Simulation summary

compound & symmetry & functional & remark & result & experiment \\
\hline
Co$_4$Fe$_5$Ge$_3$O$_{16}$ & C2 & r2SCAN meta-GGA & - & formation energy -1.5 eV atom⁻¹ & - \\
NbRe$_6$B$_3$ & P6$_3$mc & r2SCAN meta-GGA & - & formation energy -0.3 eV atom⁻¹ & - \\
Sc$_3$Sb & Pm$\bar{3}$m & DFT (PBE) & - & largest atomic magnetic moment 0.47 Bohr magnetons; saturation magnetization 0.25 T; absolute DOS spin polarization at E$_F$ 1 %; energy of the lowest non-ferromagnetic order relative to the ferromagnetic state 15 meV per magnetic atom & - \\
SrLuCuS3 & Cmcm & r2SCAN+rVV10 & - & incompressibility 67 GPa & - \\
NaLi(BF$_4$)$_2$ & C2/m & r2SCAN meta-GGA & - & crystallographic density D$_x$ 2.52 g/cm3; decomposition energy ΔE$_d$ (compound minus competing phases) 2 meV per atom; cohesive energy per atom 5.01 eV atom⁻¹ & - \\
LaOS & Cmce & r2SCAN+rVV10 & - & theoretical band gap 1.8 eV & optical gap = 2.56 eV (the onset of absorption within the sulphur pairs, at an unstated temperature, by diffuse reflectance, on a powder) \\
DyZnSb2 & P4/nmm & r2SCAN meta-GGA & 4f moments left out & magnetization M 0.0 μB/atom & - \\
LiLuZnWO$_6$ & R3 & r2SCAN meta-GGA & - & formation energy -2.6 eV atom⁻¹ & - \\
GdNb$_2$B$_6$ & P6/mmm & r2SCAN meta-GGA & - & atomic volume 10 Å³ per atom & - \\
Pr$_2$Br$_3$Cl$_3$ & P$\bar{6}$ & r2SCAN+rVV10 & 4f moments left out & magnetization M 0.0 μB/atom & - \\
CaAl$_2$O$_4$ & P2$_1$/m & r2SCAN meta-GGA & - & formation energy -3.3 eV atom⁻¹ & CaAl2O4 (orthorhombic): formation enthalpy = -2326 kJ/mol \\
BaIr$_2$B$_2$ & I4/mmm & DFT (PBE) & - & crystallographic density D$_x$ 10.07 g/cm3; decomposition energy ΔE$_d$ (compound minus competing phases) -38 meV per atom; cohesive energy per atom 6.32 eV atom⁻¹; N(E$_F$) 0.25 per eV per atom & - \\
SrW$_2$P$_2$ & I4/mmm & r2SCAN meta-GGA & - & formation energy -0.5 eV atom⁻¹ & - \\
CeCdF6 & P21/m & r2SCAN meta-GGA & - & formation energy -3.4 eV atom⁻¹ & - \\
Ba4Mn2Fe2O9 & C2 & r2SCAN meta-GGA & - & largest atomic magnetic moment 3.18 Bohr magnetons; saturation magnetization 0.00 T; energy of the lowest non-ferromagnetic order relative to the ferromagnetic state -23 meV per magnetic atom & - \\
SmFeN$_2$ & P3$_1$21 & r2SCAN meta-GGA & - & formation energy -1.0 eV atom⁻¹ & - \\
ZnP$_2$O$_6$ & C2/c & DFT (PBE) & - & magnetization M 0.0 μB/atom & - \\
Sr$_4$SeS$_3$ & Pm$\bar{3}$m & HSE06 hybrid DFT & - & theoretical band gap 3.4 eV & - \\
Cs$_3$AuO$_2$ & P4$_2$/mnm & r2SCAN+rVV10 & - & crystallographic density D$_x$ 6.19 g/cm3; decomposition energy ΔE$_d$ (compound minus competing phases) 13 meV per atom; cohesive energy per atom 3.14 eV atom⁻¹ & - \\
CaBiAlO$_4$ & I4mm & HSE06 hybrid DFT & - & theoretical band gap 3.4 eV & - \\
NaLaHf$_2$O$_6$ & R3 & r2SCAN+rVV10 & - & atomic volume 13 Å³ per atom & - \\
Mg$_2$RuH$_6$ & Fm$\bar{3}$m & DFT (PBE) & - & crystallographic density D$_x$ 3.54 g/cm3; decomposition energy ΔE$_d$ (compound minus competing phases) -73 meV per atom; cohesive energy per atom 2.93 eV atom⁻¹ & - \\
Co$_3$Ge$_2$ & C2/m & r2SCAN meta-GGA & - & atomic volume 13 Å³ per atom & - \\
Tl3PS4 & R3m & r2SCAN meta-GGA & - & decomposition energy ΔE$_d$ (compound minus competing phases) 25 meV per atom & - \\